Relaxed structures from a DFT study of interstitial Ni in BeO (P63mc)

They can include metastable forms and reference structures, such as a clean host or a free molecule. Learned potentials proposed many of the starting structures, and made any amorphous part.

A periodic cell (Be52NiO52), relaxed in DD-RSH-CAM with forces of up to 0.22 eV/Å left:
105
Lattice="6.7271 6.991 0 -2.6908 9.3213 0 4.0363 2.3303 8.741" pbc="T T T"
O 4.979 6.409 1.525
O -0.945 8.737 1.532
O 1.348 3.916 1.64
O 4.043 3.918 1.643
O -0.026 6.222 1.642
O 2.598 6.228 1.637
O 1.422 8.555 1.639
O 4.004 8.636 1.641
O 6.743 8.64 1.615
O 2.677 10.874 1.643
O 5.398 10.868 1.64
O 0.06 10.971 1.645
Ni 4.035 15.808 1.558
O 4.03 13.027 1.679
Be 2.702 3.159 2.176
Be 1.315 5.454 2.176
Be 3.936 5.47 2.167
Be 0.092 7.785 2.169
Be 2.702 7.784 2.17
Be 5.272 7.864 2.205
Be 1.361 10.1 2.17
Be 4.026 10.134 2.18
Be 6.742 10.127 2.171
Be -1.22 10.195 2.203
Be 2.638 12.369 2.188
Be 5.417 12.363 2.189
Be 4.028 14.282 2.508
O 2.691 3.123 3.83
O 1.336 5.443 3.832
O 4.027 5.443 3.825
O 0.006 7.762 3.825
O 2.698 7.77 3.828
O 5.371 7.777 3.834
O 8.089 7.775 3.835
O 1.344 10.095 3.828
O 4.037 10.106 3.836
O 6.733 10.101 3.825
O 2.681 12.412 3.847
O 5.387 12.409 3.848
O 4.034 14.64 3.99
Be 1.343 3.893 4.362
Be 4.03 3.893 4.365
Be 2.682 6.222 4.363
Be 5.365 6.212 4.375
Be 1.349 8.542 4.359
Be 4.027 8.55 4.373
Be 6.729 8.549 4.351
Be 0.01 10.888 4.37
Be 2.684 10.86 4.372
Be 5.393 10.859 4.372
Be 6.729 13.205 4.374
Be 5.399 15.529 4.373
Be 4.038 13.109 4.479
O 4.04 3.897 6.002
O 2.688 6.221 6.009
O 5.379 6.221 6.015
O 1.342 8.54 6
O 4.031 8.544 6.007
O 6.722 8.549 5.995
O 9.417 8.555 6.006
O 2.692 10.873 6.012
O 5.391 10.872 6.012
O 8.07 10.886 6.004
O 6.723 13.209 6.02
O 5.387 15.536 6.011
O 4.043 13.173 6.067
Be 2.691 3.127 6.528
Be 4.034 5.45 6.543
Be 2.685 7.773 6.545
Be 5.378 7.774 6.542
Be 8.061 7.769 6.524
Be 1.342 10.092 6.535
Be 4.048 10.092 6.532
Be 6.736 10.098 6.542
Be 8.072 12.438 6.544
Be 4.037 14.759 6.548
Be 2.681 12.429 6.555
Be 5.395 12.415 6.573
Be 6.728 14.763 6.551
O 8.032 7.763 8.149
O 4.037 5.463 8.18
O 6.727 5.454 8.192
O 2.686 7.776 8.196
O 5.369 7.775 8.185
O 4.076 10.087 8.157
O 6.743 10.103 8.189
O 9.411 10.141 8.155
O 5.389 12.431 8.21
O 8.072 12.45 8.191
O 2.699 12.463 8.171
O 6.721 14.766 8.201
O 8.069 17.071 8.154
Be 4.038 3.919 8.709
Be 5.38 6.231 8.725
Be 4.031 8.55 8.721
Be 6.702 8.552 8.726
Be 9.324 8.58 8.66
Be 2.783 10.905 8.669
Be 5.407 10.876 8.734
Be 8.072 10.902 8.726
Be 4.047 13.231 8.731
Be 6.727 13.214 8.732
Be 9.42 13.216 8.725
Be 8.068 15.542 8.729
Be 5.377 15.552 8.721

A periodic cell (Be52NiO52, charge +3, net moment 3 μB), relaxed in HSE06:
105
Lattice="6.7271 6.991 0 -2.6908 9.3213 0 4.0363 2.3303 8.741" pbc="T T T"
Be 1.368 3.926 0.017
Be 0.001 6.207 0.012
Be 2.681 6.226 0.011
Be 1.361 8.547 0.018
Be 4.005 8.565 0.041
Be 0.038 10.879 0.047
Be 2.689 10.868 0.021
Be 5.357 10.915 0.015
Be 1.342 13.187 0.016
Be 4.027 13.154 0.028
Ni 4.038 16.115 0.729
O 6.731 8.528 1.647
O 1.348 3.887 1.662
O 4.037 3.889 1.666
O -0.003 6.222 1.653
O 2.702 6.218 1.652
O 1.335 8.546 1.666
O 4.034 8.554 1.675
O 0.005 10.874 1.692
O 2.686 10.873 1.679
O 5.383 10.88 1.663
O 4.03 13.206 1.677
O 5.402 6.237 1.838
O -1.371 8.567 1.854
Be 2.693 3.124 2.203
Be 1.348 5.448 2.193
Be 3.993 5.418 2.21
Be 0.037 7.737 2.212
Be 2.681 7.763 2.198
Be 1.358 10.091 2.207
Be 4.035 10.115 2.204
Be 6.731 10.166 2.211
Be 2.677 12.417 2.201
Be 5.396 12.427 2.204
Be 5.291 7.833 2.325
Be -1.261 10.159 2.34
Be 4.034 14.615 2.392
O 1.344 5.443 3.838
O 4.033 5.446 3.85
O 2.689 7.768 3.836
O 6.733 10.105 3.831
O 5.384 12.432 3.847
O 2.695 3.11 3.869
O 0.001 7.761 3.85
O 5.378 7.79 3.892
O 8.081 7.793 3.926
O 1.344 10.109 3.905
O 4.035 10.105 3.865
O 2.695 12.424 3.872
O 4.032 14.739 3.936
Be 2.709 10.879 4.317
Be 1.339 3.907 4.366
Be 4.039 3.909 4.351
Be 2.678 6.22 4.375
Be 5.367 6.222 4.415
Be 1.346 8.51 4.359
Be 4.014 8.542 4.388
Be 6.708 8.579 4.404
Be -0.001 10.901 4.37
Be 5.399 10.888 4.366
Be 4.055 13.176 4.417
Be 6.731 13.198 4.388
Be 5.398 15.515 4.406
O 4.042 3.923 6.013
O 2.681 6.224 6.026
O 5.388 6.222 6.045
O 1.336 8.512 6.007
O 4.029 8.521 6.019
O 6.694 8.561 6.028
O 5.421 10.88 6.01
O 8.079 10.89 6.026
O 6.723 13.2 6.041
O 5.372 15.505 6.032
O 9.399 8.553 6.15
O 4.04 13.192 6.052
O 2.714 10.874 6.153
Be 1.347 10.014 6.374
Be 2.698 3.221 6.466
Be 4.03 5.505 6.533
Be 7.913 7.681 6.497
Be 4.195 10.017 6.489
Be 2.684 12.523 6.472
Be 2.686 7.754 6.564
Be 5.367 7.761 6.577
Be 6.748 10.111 6.571
Be 5.399 12.423 6.577
Be 8.067 12.447 6.568
Be 4.028 14.743 6.582
Be 6.716 14.729 6.574
Be 9.308 8.492 7.845
Be 2.803 10.815 7.846
O 8.017 7.732 8.143
O 4.101 10.07 8.141
O 8.069 17.056 8.118
O 6.715 5.416 8.233
O 4.032 5.527 8.188
O 2.677 7.788 8.216
O 5.384 7.78 8.219
O 6.753 10.104 8.22
O 9.469 10.092 8.197
O 2.642 12.414 8.204
O 5.374 12.421 8.23
O 8.08 12.425 8.227
O 6.725 14.754 8.225
Be 4.038 4.098 8.663

A periodic cell (Be52NiO52, charge +3, net moment 1 μB), relaxed in HSE06:
105
Lattice="6.7271 6.991 0 -2.6908 9.3213 0 4.0363 2.3303 8.741" pbc="T T T"
Be 1.373 3.93 0.021
Be 0.001 6.201 0.011
Be 2.682 6.226 0.012
Be 1.361 8.546 0.019
Be 2.691 10.865 0.024
Be 5.354 10.921 0.019
Be 1.342 13.178 0.017
Be 4.025 13.156 0.034
Be 3.998 8.563 0.06
Be 0.048 10.876 0.07
Ni 4.037 16.165 0.648
O -0.006 6.231 1.649
O 2.709 6.219 1.649
O 1.352 3.897 1.664
O 4.042 3.898 1.664
O 1.328 8.546 1.664
O 4.038 8.555 1.682
O 6.731 8.563 1.654
O 0.001 10.877 1.702
O 2.685 10.875 1.681
O 5.381 10.888 1.664
O 4.031 13.212 1.679
O 5.478 6.255 1.821
O -1.441 8.585 1.834
Be 2.696 3.131 2.204
Be 4.014 5.431 2.185
Be 1.348 5.456 2.193
Be 0.015 7.749 2.188
Be 2.682 7.764 2.197
Be 1.354 10.092 2.209
Be 4.036 10.118 2.206
Be 6.731 10.175 2.216
Be 2.686 12.425 2.201
Be 5.388 12.436 2.205
Be 5.316 7.831 2.32
Be -1.286 10.156 2.334
Be 4.032 14.653 2.398
O 1.346 5.446 3.838
O 4.043 5.452 3.833
O -0.01 7.767 3.832
O 2.687 7.769 3.832
O 6.735 10.109 3.839
O 2.697 3.114 3.869
O 5.379 7.793 3.893
O 8.079 7.795 3.926
O 1.344 10.107 3.904
O 4.036 10.104 3.866
O 2.692 12.421 3.873
O 5.384 12.431 3.85
O 4.031 14.725 3.957
Be 4.043 3.912 4.343
Be 1.339 8.507 4.35
Be 2.709 10.877 4.315
Be 1.341 3.909 4.367
Be 2.683 6.221 4.368
Be 5.376 6.221 4.411
Be 4.016 8.54 4.385
Be 6.708 8.579 4.406
Be -0.002 10.9 4.364
Be 5.4 10.889 4.368
Be 4.053 13.176 4.42
Be 6.727 13.201 4.381
Be 5.387 15.513 4.403
O 4.042 3.918 6.017
O 2.682 6.219 6.022
O 5.387 6.218 6.047
O 1.333 8.502 5.996
O 4.028 8.519 6.019
O 6.693 8.561 6.031
O 5.425 10.879 6.013
O 8.085 10.886 6.035
O 6.724 13.196 6.038
O 5.371 15.499 6.035
O 4.035 13.184 6.068
O 9.398 8.549 6.152
O 2.712 10.869 6.152
Be 1.345 10.001 6.371
Be 2.702 3.207 6.455
Be 4.03 5.504 6.533
Be 7.91 7.677 6.495
Be 4.199 10.014 6.485
Be 2.68 12.506 6.457
Be 2.684 7.749 6.561
Be 5.366 7.758 6.576
Be 6.75 10.11 6.576
Be 5.401 12.42 6.581
Be 8.069 12.444 6.571
Be 4.025 14.739 6.585
Be 6.716 14.723 6.574
Be 2.798 10.782 7.847
Be 9.309 8.462 7.851
O 8.012 7.722 8.144
O 4.104 10.063 8.14
O 8.067 17.037 8.1
O 6.711 5.404 8.24
O 4.033 5.537 8.188
O 2.676 7.787 8.215
O 5.386 7.78 8.22
O 6.755 10.104 8.225
O 9.483 10.067 8.232
O 2.628 12.386 8.243
O 5.372 12.419 8.235
O 8.084 12.416 8.233
O 6.724 14.748 8.227
Be 4.036 4.131 8.701

A periodic cell (Be52NiO52, charge -2), relaxed in HSE06 with forces of up to 0.10 eV/Å left:
105
Lattice="6.7271 6.991 0 -2.6908 9.3213 0 4.0363 2.3303 8.741" pbc="T T T"
Be 1.341 8.509 0.028
Be 4.046 8.524 0.01
Be 0.013 10.879 0.011
Be 5.382 10.866 0.007
Be 4.083 13.183 0.012
Be 2.707 10.778 0.121
O 4.04 3.885 1.642
O 0.002 6.205 1.635
O 2.692 6.208 1.638
O 5.375 6.22 1.623
O -1.346 8.559 1.636
O 6.719 8.561 1.633
O 1.329 3.892 1.651
O 1.347 8.515 1.675
O 4.044 8.538 1.658
O 2.703 10.829 1.723
O 0.002 10.878 1.657
O 5.375 10.877 1.663
O 4.063 13.213 1.662
Be 2.69 3.12 2.164
Be 1.346 5.436 2.178
Be 4.037 5.43 2.17
Be -0.006 7.753 2.185
Be 2.701 7.752 2.185
Be 5.388 7.768 2.184
Be -1.349 10.124 2.159
Be 1.336 10.082 2.196
Be 4.05 10.085 2.226
Be 6.723 10.113 2.191
Be 2.693 12.427 2.166
Be 5.388 12.435 2.201
Be 4.025 14.763 2.158
O 2.686 3.129 3.808
O 1.361 5.438 3.807
O 4.021 5.439 3.804
O -0.004 7.736 3.783
O 2.725 7.757 3.808
O 5.389 7.795 3.816
O 8.052 7.84 3.766
O 1.346 10.122 3.813
O 6.715 10.137 3.833
O 2.666 12.431 3.8
O 5.372 12.444 3.832
O 3.979 14.757 3.759
O 4.039 10.109 3.858
Be 1.394 8.563 4.342
Be 3.998 13.226 4.345
Be 5.242 15.609 4.305
Be 1.347 3.897 4.368
Be 4.027 3.901 4.357
Be 2.694 6.215 4.372
Be 5.354 6.233 4.414
Be 4.052 8.556 4.393
Be 6.712 8.588 4.377
Be -0.008 10.897 4.355
Be 2.685 10.897 4.374
Be 5.372 10.918 4.418
Be 6.743 13.206 4.386
O 4.842 15.848 5.814
O 1.68 8.679 5.94
O 3.91 13.195 5.93
Ni 6.638 15.747 5.942
O 4.005 3.917 6.009
O 2.669 6.218 6.019
O 5.17 6.318 5.966
O 4.086 8.597 6.027
O 6.666 8.703 6.019
O 9.418 8.656 5.988
O 2.697 10.949 6.021
O 5.347 10.925 6.041
O 8.096 10.858 6.019
O 6.851 12.985 5.979
Be 2.693 3.14 6.547
Be 4.029 5.473 6.535
Be 2.77 7.771 6.548
Be 5.382 7.77 6.523
Be 4.044 10.141 6.548
Be 2.661 12.479 6.533
Be 7.943 7.877 6.553
Be 1.404 10.148 6.566
Be 6.684 10.191 6.56
Be 8.132 12.373 6.557
Be 5.329 12.646 6.605
Be 4.519 14.543 6.681
Be 6.429 14.185 6.941
O 4.019 5.439 8.211
O 2.725 7.751 8.208
O 5.388 7.774 8.205
O 8.064 7.769 8.202
O 4.03 10.091 8.216
O 6.733 10.097 8.225
O 9.425 10.094 8.207
O 2.688 12.438 8.206
O 8.093 12.389 8.236
O 8.086 17.089 8.218
O 6.678 5.441 8.283
O 5.382 12.355 8.328
O 6.835 14.647 8.428
Be 4.038 3.895 8.729
Be 5.369 6.218 8.718
Be 4.048 8.538 8.729
Be 6.726 8.535 8.734
Be 9.415 8.533 8.716
Be 2.698 10.887 8.735
Be 5.403 15.475 8.69

A periodic cell (Be52NiO52, charge -1, net moment 1 μB), relaxed in HSE06 with forces of up to 0.18 eV/Å left:
105
Lattice="6.7271 6.991 0 -2.6908 9.3213 0 4.0363 2.3303 8.741" pbc="T T T"
Be 2.673 6.227 0.031
Be 1.368 8.546 0.005
Be 2.688 10.895 0.004
O 4.883 6.525 1.434
O 1.342 3.917 1.634
O 3.998 3.868 1.593
O -0.027 6.216 1.638
O 2.543 6.273 1.612
O 1.397 8.574 1.642
O -0.999 8.692 1.557
O 3.985 8.683 1.641
O 6.737 8.654 1.61
O 2.666 10.891 1.649
O 5.403 10.871 1.638
O 0.028 10.95 1.644
O 4.082 12.993 1.636
Ni 3.957 15.761 1.574
Be 2.685 3.155 2.162
Be 1.342 5.472 2.162
Be 0.076 7.768 2.173
Be 2.696 7.762 2.151
Be 5.27 7.89 2.185
Be 1.348 10.109 2.169
Be 6.74 10.142 2.169
Be -1.269 10.162 2.191
Be 4.018 10.163 2.183
Be 2.646 12.425 2.181
Be 5.424 12.384 2.186
Be 4.347 5.312 2.266
Be 3.754 14.215 2.548
O 2.697 3.122 3.825
O 1.341 5.444 3.832
O 0.022 7.759 3.831
O 2.702 7.775 3.827
O 5.373 7.781 3.83
O 8.088 7.77 3.835
O 1.342 10.097 3.83
O 4.042 10.108 3.843
O 6.74 10.1 3.824
O 4.025 5.44 3.88
O 2.691 12.395 3.879
O 5.401 12.401 3.856
O 4.089 14.65 4.029
Be 2.689 6.223 4.343
Be 6.73 8.544 4.345
Be 1.349 3.899 4.352
Be 4.043 3.889 4.378
Be 5.397 6.199 4.369
Be 1.356 8.541 4.353
Be 4.032 8.547 4.365
Be 0.006 10.887 4.36
Be 2.687 10.856 4.377
Be 5.399 10.859 4.373
Be 6.736 13.203 4.372
Be 5.409 15.517 4.369
Be 4.06 13.113 4.483
O 4.048 3.894 6.01
O 2.687 6.224 6.008
O 5.389 6.224 6.018
O 1.349 8.54 5.998
O 4.037 8.547 6.005
O 6.726 8.552 5.99
O 9.42 8.56 5.999
O 2.696 10.866 6.019
O 5.394 10.87 6.018
O 8.073 10.893 5.994
O 6.724 13.21 6.024
O 5.401 15.538 6.019
O 4.048 13.166 6.076
Be 2.692 3.135 6.516
Be 4.037 5.455 6.537
Be 2.693 7.772 6.542
Be 5.384 7.776 6.544
Be 8.064 7.769 6.522
Be 1.344 10.091 6.533
Be 4.05 10.091 6.544
Be 6.742 10.099 6.547
Be 8.076 12.443 6.546
Be 4.045 14.758 6.544
Be 2.685 12.422 6.56
Be 5.398 12.414 6.581
Be 6.735 14.766 6.556
O 8.031 7.761 8.132
O 9.411 10.168 8.124
O 8.073 17.067 8.144
O 6.72 5.447 8.181
O 4.039 5.464 8.175
O 2.697 7.774 8.182
O 5.372 7.774 8.175
O 4.071 10.09 8.169
O 6.745 10.116 8.184
O 5.388 12.435 8.216
O 2.695 12.457 8.175
O 8.068 12.462 8.19
O 6.724 14.768 8.197
Be 9.307 8.614 8.643
Be 4.035 3.914 8.707
Be 5.381 6.236 8.723
Be 4.039 8.548 8.73
Be 2.753 10.898 8.695
Be 8.069 10.912 8.734
Be 4.038 13.228 8.736
Be 9.423 13.219 8.726
Be 8.081 15.539 8.739
Be 5.365 15.555 8.707

A periodic cell (Be52NiO52, charge +1, net moment 1 μB), relaxed in HSE06:
105
Lattice="6.7271 6.991 0 -2.6908 9.3213 0 4.0363 2.3303 8.741" pbc="T T T"
Be 2.694 6.225 0.002
Be 1.386 8.553 0.002
Be 4.031 8.559 0
Be 2.705 10.883 0.004
Be 5.383 10.89 -0.001
Be 1.354 13.207 0.004
Ni 6.348 6.757 0.661
O 1.349 3.889 1.647
O -0.002 6.215 1.642
O 2.685 6.211 1.646
O -1.345 8.545 1.649
O 1.35 8.547 1.649
O 5.383 10.882 1.644
O 4.025 3.886 1.654
O 4.04 8.544 1.653
O 6.737 8.562 1.655
O 0.008 10.877 1.656
O 2.693 10.879 1.654
O 4.029 13.214 1.652
O 5.305 6.181 2.095
Be 2.69 3.11 2.184
Be 1.343 5.444 2.18
Be 0.013 7.753 2.18
Be 2.692 7.759 2.184
Be -1.315 10.119 2.214
Be 1.354 10.098 2.184
Be 4.039 10.106 2.181
Be 6.726 10.123 2.183
Be 2.682 12.432 2.182
Be 5.382 12.43 2.182
Be 3.977 5.413 2.266
Be 5.293 7.778 2.337
Be 3.987 14.677 2.341
O 1.334 5.446 3.828
O 0.007 7.765 3.82
O 2.698 7.765 3.831
O 1.342 10.101 3.849
O 4.038 10.104 3.829
O 6.731 10.108 3.824
O 2.694 12.436 3.832
O 5.385 12.424 3.831
O 2.687 3.091 3.854
O 3.974 5.408 3.92
O 5.371 7.82 3.924
O 8.075 7.767 3.857
O 4.07 14.727 3.922
Be 1.335 3.901 4.346
Be 1.352 8.526 4.343
Be -0.001 10.871 4.345
Be 2.709 10.888 4.338
Be 4.038 3.879 4.373
Be 2.669 6.214 4.392
Be 5.364 6.21 4.359
Be 4.018 8.565 4.4
Be 6.718 8.573 4.376
Be 5.387 10.879 4.359
Be 4.053 13.183 4.396
Be 6.725 13.204 4.364
Be 5.4 15.514 4.375
O 4.063 3.893 6.013
O 2.687 6.221 6.037
O 5.392 6.224 6.025
O 1.354 8.522 5.984
O 4.023 8.554 6.037
O 6.709 8.563 6.008
O 2.727 10.886 5.985
O 5.397 10.881 6.013
O 8.065 10.899 5.991
O 4.058 13.197 6.026
O 6.732 13.211 6.018
O 5.386 15.515 6.007
O 9.411 8.539 6.115
Be 1.456 10.04 6.439
Be 2.695 3.223 6.458
Be 4.051 5.468 6.531
Be 7.944 7.695 6.475
Be 4.073 10.1 6.533
Be 6.732 10.113 6.549
Be 2.725 12.44 6.521
Be 2.693 7.761 6.562
Be 5.367 7.773 6.552
Be 5.4 12.43 6.558
Be 8.069 12.447 6.557
Be 4.035 14.747 6.55
Be 6.734 14.751 6.55
Be 9.342 8.486 7.816
O 8.026 7.74 8.121
O 9.401 10.155 8.089
O 8.135 17.04 8.063
O 6.743 5.444 8.206
O 4.057 5.482 8.189
O 2.696 7.774 8.21
O 5.391 7.779 8.203
O 4.093 10.095 8.186
O 6.749 10.103 8.2
O 5.409 12.433 8.21
O 8.08 12.436 8.209
O 2.763 12.464 8.161
O 6.735 14.768 8.203
Be 4.124 3.998 8.676
Be 5.409 6.242 8.737
Be 4.05 8.537 8.739
Be 2.836 10.89 8.662
Be 4.086 13.228 8.74
Be 8.078 15.523 8.736

A periodic cell (Be52NiO52, charge +3, net moment 1 μB), relaxed in DD-RSH-CAM with forces of up to 0.15 eV/Å left:
105
Lattice="6.7271 6.991 0 -2.6908 9.3213 0 4.0363 2.3303 8.741" pbc="T T T"
Be 1.372 3.931 0.019
Be 0.002 6.203 0.008
Be 2.683 6.224 0.008
Be 1.358 8.546 0.015
Be 2.691 10.867 0.022
Be 5.354 10.922 0.019
Be 1.343 13.181 0.012
Be 4.026 13.157 0.035
Be 3.993 8.563 0.063
Be 0.049 10.877 0.069
Ni 4.037 16.166 0.664
O -0.006 6.233 1.648
O 2.711 6.22 1.647
O 6.73 8.567 1.647
O 1.35 3.899 1.663
O 4.043 3.899 1.661
O 1.327 8.546 1.661
O 4.038 8.554 1.687
O 0 10.878 1.704
O 2.686 10.876 1.679
O 5.381 10.89 1.665
O 4.031 13.217 1.686
O 5.486 6.259 1.826
O -1.45 8.59 1.839
Be 2.696 3.135 2.201
Be 4.013 5.431 2.192
Be 1.349 5.457 2.195
Be 0.018 7.748 2.196
Be 2.68 7.763 2.2
Be 1.356 10.092 2.204
Be 4.036 10.119 2.205
Be 6.731 10.177 2.216
Be 2.686 12.425 2.198
Be 5.39 12.437 2.206
Be 5.311 7.831 2.327
Be -1.282 10.158 2.337
Be 4.032 14.655 2.408
O 1.345 5.446 3.84
O 4.043 5.45 3.838
O -0.009 7.767 3.837
O 2.687 7.769 3.834
O 6.735 10.109 3.838
O 2.697 3.113 3.868
O 5.378 7.795 3.892
O 8.08 7.798 3.923
O 1.344 10.108 3.9
O 4.035 10.106 3.866
O 2.693 12.422 3.873
O 5.382 12.433 3.852
O 4.032 14.723 3.956
Be 4.043 3.912 4.342
Be 2.709 10.877 4.307
Be 1.341 3.909 4.365
Be 2.683 6.221 4.369
Be 5.378 6.22 4.413
Be 1.34 8.508 4.352
Be 4.015 8.54 4.386
Be 6.707 8.58 4.406
Be -0.001 10.899 4.355
Be 5.401 10.891 4.366
Be 4.052 13.178 4.422
Be 6.727 13.201 4.382
Be 5.387 15.511 4.404
O 4.042 3.918 6.02
O 2.683 6.22 6.024
O 5.385 6.218 6.048
O 1.334 8.508 5.997
O 4.03 8.52 6.017
O 6.694 8.558 6.029
O 5.425 10.875 6.011
O 8.09 10.883 6.036
O 6.723 13.196 6.041
O 5.369 15.5 6.033
O 4.029 13.179 6.069
O 9.4 8.548 6.155
O 2.712 10.867 6.157
Be 2.705 3.204 6.45
Be 1.345 10.002 6.379
Be 4.03 5.506 6.533
Be 7.906 7.673 6.489
Be 4.203 10.011 6.481
Be 2.676 12.504 6.455
Be 2.684 7.751 6.559
Be 5.366 7.757 6.575
Be 6.752 10.108 6.573
Be 5.399 12.419 6.579
Be 8.07 12.443 6.569
Be 4.024 14.737 6.582
Be 6.716 14.724 6.571
Be 9.308 8.46 7.841
Be 2.801 10.781 7.84
O 8.016 7.724 8.132
O 4.1 10.064 8.129
O 8.068 17.048 8.101
O 6.711 5.404 8.238
O 4.032 5.529 8.19
O 2.675 7.787 8.215
O 5.386 7.78 8.22
O 9.49 10.049 8.246
O 6.756 10.103 8.224
O 5.372 12.419 8.235
O 8.085 12.415 8.233
O 6.726 14.75 8.225
O 2.619 12.369 8.255
Be 4.036 4.133 8.7

A periodic cell (Be52NiO52, charge +3, net moment 3 μB), relaxed in DD-RSH-CAM with forces of up to 0.37 eV/Å left:
105
Lattice="6.7271 6.991 0 -2.6908 9.3213 0 4.0363 2.3303 8.741" pbc="T T T"
Be 1.372 3.93 0.018
Be 0.002 6.209 0.015
Be 2.681 6.229 0.013
Be 1.359 8.55 0.018
Be 4 8.567 0.047
Be 2.69 10.873 0.021
Be 5.354 10.923 0.015
Be 1.344 13.191 0.02
Be 4.027 13.155 0.044
Be 0.043 10.882 0.054
Ni 4.038 16.11 0.703
O 6.731 8.501 1.614
O 1.347 3.887 1.661
O 4.037 3.896 1.668
O -0.004 6.23 1.654
O 2.703 6.215 1.652
O 1.331 8.544 1.665
O 4.035 8.546 1.678
O 0.004 10.871 1.696
O 2.688 10.874 1.679
O 5.384 10.879 1.661
O 4.031 13.209 1.688
O 5.442 6.226 1.857
O -1.41 8.558 1.869
Be 2.694 3.127 2.2
Be 4.018 5.436 2.204
Be 1.347 5.451 2.194
Be 0.012 7.751 2.21
Be 2.676 7.759 2.2
Be 1.358 10.088 2.2
Be 4.037 10.11 2.2
Be 6.731 10.164 2.205
Be 2.679 12.423 2.201
Be 5.396 12.431 2.207
Be 5.286 7.802 2.329
Be -1.258 10.13 2.34
Be 4.031 14.629 2.442
O 1.343 5.442 3.839
O 2.689 7.767 3.838
O 6.733 10.096 3.825
O 2.696 3.11 3.867
O 4.032 5.447 3.854
O 0.002 7.76 3.857
O 5.376 7.79 3.893
O 8.082 7.792 3.923
O 1.345 10.106 3.903
O 4.035 10.104 3.862
O 2.693 12.422 3.873
O 5.385 12.427 3.851
O 4.032 14.721 3.979
Be 4.039 3.912 4.345
Be -0.001 10.9 4.348
Be 2.709 10.878 4.291
Be 1.338 3.906 4.357
Be 2.679 6.217 4.373
Be 5.369 6.217 4.421
Be 1.344 8.505 4.359
Be 4.015 8.54 4.387
Be 6.707 8.572 4.402
Be 5.401 10.885 4.361
Be 4.056 13.17 4.428
Be 6.73 13.199 4.387
Be 5.396 15.506 4.413
O 4.04 3.922 6.013
O 2.68 6.228 6.028
O 1.337 8.52 6.011
O 4.03 8.523 6.019
O 6.692 8.562 6.026
O 5.427 10.877 6.007
O 8.079 10.89 6.021
O 6.727 13.199 6.045
O 5.372 15.504 6.041
O 5.383 6.222 6.053
O 4.039 13.187 6.065
O 9.401 8.555 6.151
O 2.713 10.875 6.156
Be 1.348 10.02 6.364
Be 2.696 3.225 6.452
Be 4.027 5.509 6.529
Be 7.9 7.676 6.493
Be 4.208 10.012 6.483
Be 2.682 12.524 6.461
Be 2.685 7.757 6.565
Be 5.367 7.761 6.577
Be 6.751 10.113 6.574
Be 5.403 12.422 6.58
Be 8.069 12.446 6.571
Be 4.025 14.741 6.584
Be 6.719 14.729 6.575
Be 9.287 8.498 7.811
Be 2.823 10.82 7.812
O 8.014 7.733 8.132
O 4.103 10.07 8.13
O 8.069 17.091 8.122
O 6.718 5.416 8.237
O 4.032 5.538 8.185
O 2.673 7.797 8.22
O 5.384 7.783 8.222
O 6.752 10.108 8.225
O 9.474 10.084 8.2
O 2.638 12.405 8.208
O 5.375 12.424 8.235
O 8.08 12.425 8.233
O 6.729 14.763 8.23
Be 4.037 4.12 8.649

A periodic cell (Be52NiO52, charge -2), relaxed in DD-RSH-CAM with forces of up to 0.15 eV/Å left:
105
Lattice="6.7271 6.991 0 -2.6908 9.3213 0 4.0363 2.3303 8.741" pbc="T T T"
Be 1.339 8.507 0.031
Be 4.044 8.526 0.005
Be 0.016 10.879 0.015
Be 5.382 10.868 0.001
Be 4.07 13.179 0.015
Be 2.698 10.779 0.126
O 0.001 6.202 1.635
O 2.693 6.208 1.638
O 5.374 6.22 1.625
O -1.348 8.558 1.641
O 6.719 8.561 1.633
O 1.329 3.891 1.654
O 4.037 3.887 1.653
O 1.348 8.514 1.679
O 4.043 8.538 1.654
O 2.702 10.828 1.725
O 0 10.879 1.661
O 5.374 10.877 1.659
O 4.06 13.211 1.666
Be 2.686 3.119 2.172
Be 1.346 5.435 2.179
Be 4.036 5.433 2.175
Be -0.004 7.749 2.185
Be 2.702 7.751 2.184
Be 5.387 7.77 2.181
Be -1.349 10.124 2.161
Be 1.335 10.084 2.197
Be 4.049 10.086 2.223
Be 6.722 10.115 2.188
Be 2.691 12.425 2.172
Be 5.387 12.434 2.202
Be 4.022 14.761 2.163
O 2.684 3.129 3.813
O 1.363 5.436 3.807
O 4.02 5.44 3.805
O 0.002 7.734 3.777
O 2.728 7.76 3.805
O 5.39 7.799 3.812
O 8.052 7.835 3.768
O 1.344 10.122 3.812
O 6.718 10.136 3.831
O 2.666 12.431 3.803
O 5.373 12.441 3.833
O 3.98 14.761 3.764
O 4.037 10.11 3.853
Be 1.403 8.563 4.33
Be 3.997 13.225 4.345
Be 5.239 15.609 4.305
Be 1.346 3.898 4.368
Be 4.026 3.903 4.355
Be 2.693 6.216 4.368
Be 5.35 6.238 4.413
Be 4.055 8.558 4.389
Be 6.713 8.589 4.376
Be -0.009 10.9 4.358
Be 2.685 10.897 4.372
Be 5.372 10.915 4.417
Be 6.746 13.205 4.387
O 4.887 15.836 5.821
O 1.678 8.698 5.924
O 3.906 13.188 5.926
Ni 6.657 15.728 5.945
O 4.006 3.921 6.007
O 2.667 6.221 6.015
O 5.17 6.326 5.959
O 4.077 8.599 6.022
O 6.67 8.688 6.019
O 9.42 8.659 5.992
O 2.703 10.949 6.02
O 5.352 10.915 6.035
O 8.095 10.858 6.019
O 6.855 12.984 5.979
Be 2.694 3.143 6.542
Be 4.031 5.483 6.528
Be 2.756 7.781 6.54
Be 5.371 7.773 6.518
Be 7.942 7.872 6.549
Be 4.053 10.141 6.545
Be 2.661 12.479 6.528
Be 1.415 10.157 6.563
Be 6.683 10.178 6.553
Be 8.13 12.374 6.551
Be 5.336 12.662 6.613
Be 4.521 14.534 6.682
Be 6.435 14.186 6.945
O 4.021 5.441 8.209
O 2.717 7.756 8.207
O 5.386 7.775 8.203
O 8.061 7.767 8.201
O 4.028 10.09 8.216
O 6.731 10.095 8.223
O 9.423 10.095 8.206
O 2.687 12.438 8.207
O 8.089 12.391 8.238
O 8.086 17.09 8.213
O 6.682 5.443 8.291
O 5.38 12.346 8.342
O 6.82 14.644 8.442
Be 4.038 3.897 8.727
Be 5.373 6.218 8.719
Be 4.045 8.536 8.728
Be 6.724 8.535 8.734
Be 9.413 8.534 8.715
Be 2.697 10.887 8.738
Be 5.397 15.477 8.717
